DFT results

Within r2SCAN, substitutional aluminum on the silicon site (6-fold site) in Sn2GeSi3N8 [C2/m] (1 in 6) is found to have an a-axis lattice constant of 10.16 angstrom, a b of 5.894 angstrom, a unit-cell parameter c of 5.870 angstrom, a mean dopant–neighbour distance over the 6 closest atoms of 2.049 angstrom and a lattice volume change on a per-atom basis of 0.896 %.

Within r2SCAN, a neutral Rh vacancy (site 3 of 3) in V3Rh5 [Amm2] (32-atom cell) is found to have a density of states N(E) averaged over approximately EF ± 0.4 eV of 1.013 states/eV per atom.

Within r2SCAN, substitutional niobium on the indium site (site 2 of 2) in Ti2In5 [P4/mbm] (5% Nb) is found to have an a-axis lattice constant of 10.01 angstrom, a unit-cell parameter c of 2.988 angstrom, a mean dopant–neighbour distance over the 10 closest atoms of 2.957 angstrom and a lattice volume change on a per-atom basis of -0.374 %.

Within HSE06, CaSn2S5 [P-1] is found to have a calculated band gap Eg of 1.71 eV.

La2Rh2In [P4/mbm] was studied in HSE12 (remark: doubtful), where its density of states N(E) averaged over approximately EF ± 0.2 eV equals 0.392 states/eV per atom.

Within r2SCAN, the Sr2MgBi2(100) surface [Cmc21] (4.9 Å film) is found to have a surface formation energy of 0.66 J/m^2.

the zinc oxide(11-20) surface [R3m] (4.8 Å film) was studied in HSE06, where its calculated lowest direct bandgap equals 3.115 eV. When bulk ZnO (P63mc) is measured, the band gap is 3.37 eV (300 K).

the Ir2CoAl(11-20) surface [P3m1] (4.1 Å film) was studied in HSE06, where its net magnetization equals 0.41 μB per atom.

TiVC2 [P63/mmc] was studied in HSEsol, where its density of states N(E) averaged over approximately EF ± 0.2 eV equals 0.502 states/eV per atom.

TiNbPd2Si2 [Pmn21] was studied in r2SCAN (remark: doubtful: the average over energy may be far from the value at the Fermi level itself, and can even change the other way), where its density of states N(E) averaged over approximately EF ± 0.4 eV equals 0.533 states/eV per atom.

Within PBEsol, K2InGaS4 [Pc] is found to have an E_form of -0.97 eV atom⁻¹.

the Ga5NAs4(100) surface [Imm2] (3.8 Å film) was studied in HSE06, where its CBM depth below vacuum equals 3.38 eV.

Sb substituting for Bi (next to 6 Hf) in Hf3TiBi2P2 [P3m1] (1 in 8) was studied in PBEsol, where its density of states N(E) averaged over approximately EF ± 0.4 eV equals 0.350 states/eV per atom.

Within HSE12s+SOC, a (001) film of LaAlGe2 (about 7 Å thick (on the ordered crystal's own axes)) is found to have a calculated band gap Eg of 0.00 eV.

Substitutional bismuth on the tellurium site (site 6 of 7) in Nb2W2SeTe7 [P3m1] (1 in 21) was studied in rev-vdW-DF2, where its energy of substitution equals 1.34 eV.

Within HSE06, cesium sodium iron chloride double perovskite is found to have a largest atomic spin magnetic moment of 4.197 Bohr magnetons. As measured, it has an ordered moment of 3.4 μB (for Fe, 1.5 K, neutron powder diffraction).

A neutral silver-on-gold antisite defect (site 1 of 3) in Sr2Au4AgGa3 [C222] (30-atom cell) was studied in PBEsol, where its density of states N(E) averaged over approximately EF ± 0.4 eV equals 0.428 states/eV per atom.

Ti4C3As [P63/mmc] was studied in PET-OMat-S (machine-learned potential), where its B0 equals 198 GPa.

the SrSiAs2(110) surface [I-42d] (5.0 Å film) was studied in N12-SX, where its calculated lowest direct bandgap equals 1.976 eV.

Substitutional arsenic on the gold site in δ-AuSn (1 in 16) was studied in LDA (remark: doubtful: it includes the strain energy of another functional's geometry), where its energy of substitution equals 0.81 eV.

Within rSCAN, substitutional cadmium on the indium site (site 1 of 5) in Au4In5Sn3 [R3m] (20% Cd) is found to have a density of states N(E) averaged over approximately EF ± 0.4 eV of 0.321 states/eV per atom.

Within HSE06, a neutral O vacancy (site 3 of 4) in NaNpCO5 [Pmn21] (32-atom cell, from the pure elements) (remark: doubtful: it includes the strain energy of another functional's geometry) is found to have a defect formation enthalpy ΔHf of 4.83 eV.

The (110) surface of Fe2HfF8 [I-42m] (10.4 Å film) was studied in PBEsol+U, where its largest atomic spin magnetic moment equals 3.776 Bohr magnetons.

Within r2SCAN, a neutral arsenic-site vacancy (site 3 of 6) in InGaAl4As6 [P3m1] (48-atom cell, from the pure elements) is found to have a defect formation enthalpy ΔHf of 4.38 eV.